r²SCAN gives the (11-20) surface of Ge9C in R3m (3.9 Å film) a surface formation energy of 0.68 J m⁻². GGA-PBEsol gives ordered PbSe$_{0.5}$Te$_{0.5}$ in Pmn2$_{1}$, no. 31 a calculated maximum gap around the Fermi energy of 0.301 eV and a calculated energy gap between occupied and unoccupied states of 0.301 eV. When PbSe0.5Te0.5 (alloy, Fm-3m) is measured, the band gap is 0.3 eV (300 K, optical gap). HSE predicts that a neutral Al-site vacancy (V$_\text{Al}$) (site 2 of 2) in Al$_{6}$Ag$_{6}$La in C2/m, no. 12 (26-site supercell) has a mean density of states in a window of roughly ±0.4 eV centred on E$_{F}$ of 0.281 states/eV per atom. DFT-LDA gives Hf$_{2}$Si in P$\bar{6}$2m, no. 189 a mean atomic volume of 18.1 Å^3/atom. r²SCAN gives Ru-site Ag (Ag$_\text{Ru}$) in NiCoRuV in Pmmm, no. 47 (with 25% silver) (remark: doubtful) an a-axis lattice constant of 3.639 angstrom, a b of 3.642 angstrom, a lattice constant c of 3.668 angstrom, an average nearest-neighbor distance at the 12-coordinate dopant site of 2.627 angstrom and an atomic volume change ΔΩ/Ω$_{0}$ of 1.894 %. LAK predicts that a neutral native Cl interstitial (Cl$_\text{i}$) in BiMgRbCl$_{6}$ in P312, no. 149 (27-atom supercell, elemental reference states) (remark: doubtful: it includes the strain energy of another functional's geometry) has a ΔE$_{f}$ of 0.97 eV. DD-RSH-CAM predicts that Al-site Be (Be$_\text{Al}$) in NbAlSr$_{2}$O$_{6}$ in Fm$\bar{3}$m, no. 225 (site fraction 1/4) (remark: doubtful) has a net spin magnetization integrated over the cell of 1 μ_B. PET-OMat-S (machine-learned potential) gives MoWSnSeS$_{5}$ in Cm, no. 8 (remark: doubtful: it includes the strain energy of another functional's geometry) a ΔE$_{f}$ of -0.44 eV atom⁻¹.